[r²SCAN] layered lithium chromium oxide (R3̄m): volume = 8.7 Å3/atom; vs expt.: volume 8.76 Å³/atom (diffraction)
[PBEsol] SiO2: α-quartz with 2 H added, structure f2bf0c: energy relative to the starting structure = -0.89 eV
[r²SCAN] LaPd (I41/amd), interstitial H: binding energy (BE) of one additional H atom = 0.66 eV, effective volume of one added hydrogen atom = 1.2 Å3, ΔM_tot of the cell on adding one H atom = 0.00 μB
[r²SCAN+rVV10] RhTeI (Pmmn): heat of formation = -0.40 eV per atom
[r²SCAN] monoclinic Br1 F5 Y2 (P2₁/c): total magnetic moment per atom = 0.00 μB per atom
[B3LYP-D3(BJ) saddle energies with OrbMol vibrations in transition-state theory and a hole-coating simulation] GeMe3(NEt2), 100 °C: log10 hole-coating exposure (Pa·s) = 4.15
[r²SCAN] CuGa5Se8 (P-42m): ion-clamped dielectric constant (r²SCAN) = 7.82; vs expt.: electronic permittivity 7 (polycrystal, 295 K, Sellmeier fit to ellipsometric refractive index)
[r²SCAN] cubic potassium bromate (P2₁3): total magnetic moment per atom = 0.00 μB per atom